Computed values

crystal, symmetry, system, functional, calculated energy band gap [eV], expt.
TiW2SnS8, "C2/m, monoclinic", -, r²SCAN+rVV10, 0.0, -
CsCNO, Pnma, "(010) surface, 9.6 Å film", HSE06@PBE, 5.6, -
Au2Ag, P-3m1, "(11-20) surface, 7.2 Å film", PBEsol, 0.0, -
CsPbBr2Cl, P4/mmm, -, HSE03, 2.3, CsPbBr2Cl (phase not stated): band gap 2.57 eV (polycrystal)
Pt2GeSi, -, "(100) surface slab, thickness ≈ 7 Å, indices referred to the ordered cell, Sn substituted for the outermost Ge", LDA, 0.0, -
chalcopyrite MgSiN2, I-42d, "(110) surface, 9.8 Å film", PBE, 2.6, bulk MgSiN2 (Pna21): band gap 5.6 eV (X-ray emission and absorption)
Nb2CO2Se, "P2_1, monoclinic", "(100) surface, 16.3 Å thin film", HSE06@PBE, 1.3, -
beta-TaNO, P21/c, -, HSE06@PBE, 3.3, band gap 2.5 eV (approximate value)
BiSbSeTe2, "C2/m, monoclinic", "ultrathin sheet, 2 ML", HSE06@PBE, 0.7, -
GaP (gallium phosphide), "R-3m, rhombohedral", "(11-20) surface, 7.8 Å thin film", PBE0@PBE, 2.3, "bulk GaP (zincblende, F-43m): band gap 2.25 eV (indirect)"
HgPb2Sn, Cm, "(010) surface, 5.1 Å film", PBE, 0.0, -
Cd2Hg3Se2Te3, "Cm, monoclinic", "(010) surface, 4.6 Å thin film", HSEsol, 2.2, -
BN, P-6m2, "sheet, 3 layers", HSE06, 5.8, "BN (P-6m2): optical gap 5.83 eV (film, 1 layer, UV-vis absorption)"
PbSiGe2, R3m, "(11-20) surface, 4.2 Å film", LDA, 0.4, -
ZrTiO4 (zirconium titanate), "I4_1md, tetragonal", -, PBE, 2.3, "ZrTiO4 (alloy, Pbcn): band gap 3.65 eV (diffuse reflectance at room temperature)"
cassiterite (tin dioxide), -, "(001) surface, 4.9 Å thin film", HSE06@PBE, 1.9, SnO2 (P42/mnm): band gap 3.6 eV (n-type)
OsSbS, "P2_1/c, monoclinic", "(001) surface, 11.6 Å thin film", HSE06, 0.0, "bulk OsSbS (P21/c): band gap 1.2 eV (thermal gap, from data above 700 K, resistivity vs temperature)"
Ca2Ge (dicalcium germanide), "Pnma, orthorhombic", "(010) surface, 7.2 Å thin film", r2SCAN, 0.2, -
AgAlCl4 (silver tetrachloroaluminate), "C2/m, monoclinic", "ultrathin sheet, 2 ML", HSE06@PBE, 4.6, -
Cs2SnBr2I4, "Imm2, orthorhombic", "(110) surface, 6.6 Å thin film", HSE06@PBE, 1.6, "Cs2SnBr2I4 (alloy, Fm-3m): band gap 1.4 eV (film, from diffuse reflectance spectra)"
Sn2SiGe3, "P3m1, trigonal", "(11-20) surface, H-capped slab of thickness 8.4 Å", PBEsol, 0.9, -
rutile germania, "P4_2/mnm, tetragonal", "(001) surface, 4.4 Å thin film", HSE06@PBE, 2.1, "bulk GeO2 (rutile, P42/mnm): band gap 4.68 eV"
YAlO3 (yttrium orthoaluminate), -, "(11-20) surface slab, thickness ≈ 11 Å, indices referred to the ordered cell, Se substituted for the outermost O", HSE06@PBE, 3.9, -
In2O3 (indium(III) oxide), "C2/m, monoclinic", "(001) surface, 19.8 Å thin film", vdW-DF2, 0.7, bulk In2O3 (Ia-3): band gap 2.89 eV
alpha-quartz SiO2, P3121, "(0001) surface, 12.7 Å film", HSEsol, 5.4, "bulk SiO2 (quartz, P3121): band gap 9.0 eV (approximate)"
Si2N2O (disilicon dinitride oxide), "Cmc2_1, orthorhombic", "(110) surface, 9.4 Å thin film", HSE06, 5.1, -
BaCdAsF, "P4/nmm, tetragonal", -, WC, 0.9, -
GeSiO4, "C222_1, orthorhombic", "(110) surface, 15.2 Å thin film", LDA, 3.8, -
WMoTe4, Pmmn, "sheet, 1 layer", PBE, 1.1, -
SnGeSeTe, R3m, "(11-20) surface, 6.3 Å film", HSE06@PBE, 0.7, -
WMoS3Se, "Cm, monoclinic", -, HSE06, 1.4, -
RhCo2, "Immm, orthorhombic", "(001) surface, 15.4 Å thin film", PBEsol, 0.0, -